ScTlSe2 (R-3m): calculated and measured properties

Lattice constant c. Calculations give 22.76 Å with DFT-PBEsol, 23.13 Å with DFT-r2SCAN and 23.16 Å with DFT-HSE06. Measurements give 23.194 Å (powder).

Lattice constant a. Calculations give 3.962 Å with DFT-HSE06, 3.901 Å with DFT-PBEsol and 3.962 Å with DFT-r2SCAN. Experiment gives 3.937 Å (powder).